Computed values

## CdGa₂S₃Se (P1, triclinic)
r²SCANh results
calculated bandgap energy: 3.08 eV

## Y₂ZrIr₃ (P3̄m1, trigonal)
HSE06 results
calculated bandgap energy: 0.00 eV

## Mg2Sc2Cu4B (I4/mmm)
LDA results
calculated bandgap energy: 0.00 eV

## Cd₆SeS₃Te₂ (C2, monoclinic), +1.2% [100]/[010] shear strain
EV93 results
calculated bandgap energy: 1.17 eV

## CuAl₅ (P4/mmm, tetragonal)
LDA results
calculated bandgap energy: 0.00 eV

## Mg₂ZnI₆ (C2/m, monoclinic)
LDA results
calculated bandgap energy: 2.14 eV

## Sc₂CrN₃ (I4/mmm, tetragonal)
MN15-L results
remark: not the ground state
calculated bandgap energy: 0.00 eV

## Al₂NP (Cm, monoclinic), -3% [100] uniaxial strain, lateral dimensions fixed
sX-LDA results
calculated bandgap energy: 0.56 eV

## Hf3N4 (Fd-3m)
GW (G₀W₀@r²SCAN) results
calculated bandgap energy: 1.71 eV
lab value: Hf3N4 (I-43d): band gap 1.8 eV (at an unstated temperature, by x-ray absorption and emission)

## Rb₄SeTe (P4/mmm, tetragonal), at the lattice parameters of K₄SeTe
DD-r²SCANH results
calculated bandgap energy: 3.86 eV

## TeSeO₆ (R3̄, rhombohedral)
N12-SX results
calculated bandgap energy: 2.64 eV

## Ca2IrAgC (P4/mmm)
LDA results
calculated bandgap energy: 0.00 eV

## BaFCl (P4/nmm)
QSGW results
calculated bandgap energy: 9.06 eV

## LiSc₂BiO₆ (R3, rhombohedral)
WC results
calculated bandgap energy: 1.45 eV

## ilmenite-type manganese metastannate (R3̄, rhombohedral)
LDA results
remark: not the ground state
calculated bandgap energy: 0.00 eV

## YGaF₆ (Fm3̄m, cubic)
HSE06 results
calculated bandgap energy: 8.97 eV

## MnGaSn (I4mm, tetragonal), at the lattice parameters of MnAlSn
TASK results
calculated bandgap energy: 0.48 eV

## CaPd₂As₃P (Imm2, orthorhombic)
r²SCAN results
calculated bandgap energy: 0.00 eV

## AsPTe₃ (P2/m, monoclinic)
rSCAN results
remark: doubtful: the gap is so narrow that the bands may be crossed or inverted
calculated bandgap energy: 0.11 eV

## cubic magnesium peroxide, uniaxial strain ε = +1.5% along [001]
r²SCAN results
calculated bandgap energy: 4.63 eV
lab value: MgO2 (Pa-3): optical gap 4.41 eV (nanostructure, UV-Vis absorption)

## Ca₃Al₂Te₆ (R3, rhombohedral), -2% isotropic strain within the (0001) plane
DD-RSH-CAM results
calculated bandgap energy: 2.01 eV

## SrRh3Ga2 (P6/mmm)
PBEsol+DMFT results
calculated bandgap energy: 0.00 eV

## VWGe (P6̄2m, hexagonal)
HSE06 results
calculated bandgap energy: 0.00 eV

## As₂SeSBr₂ (Pm, monoclinic)
rVV10 results
calculated bandgap energy: 1.01 eV